How well do first-principles methods describe Na3Li3Cr2F12 (Ia-3d)?

Volume: calculated: r2SCAN+U 11.47 Å³/atom | experiment: 11.71 Å³/atom (diffraction)
Density: calculated: r2SCAN+U 3.05 g/cm³ | experiment: 2.99 g/cm³ (garnet, powder, experimental density, not X-ray)